Computed values

C24H12 (P21/c); HSE06+D3; theoretical band gap 3.18 eV [measured: C24H12 (P21/c): optical gap = 2.8 eV (film, 100 nm, electron energy-loss spectroscopy)]
cubic CoNi₂Sn (F4̄3m); HSE06; net magnetic moment 0.69 μB per atom